Compound  Space group  Case  lab value  Functional  Volume [Å³ per atom]
ZnGaAlO₄  I4̄  -  -  r2SCAN  12
SrCaBi₃  C2/c  -  -  BEEF-vdW  36
Nb3RuCN3  Pm  -  -  r2SCAN  11
BeZnS₂  P4̄m2  external pressure of 1.5 GPa  -  PET-OMat-S (machine-learned potential)  17
K2HSI  P21/m  -  -  r2SCAN  32
HfMoSi  P-62m  -  -  BEEF-vdW  17
rhenium trioxide  P4/mmm  -  ReO3 (Pm-3m): volume 13.02 Å³/atom (diffraction)  r2SCAN  13
BaPtGa₂  R3̄m  -  -  PET-OMat-S (machine-learned potential)  25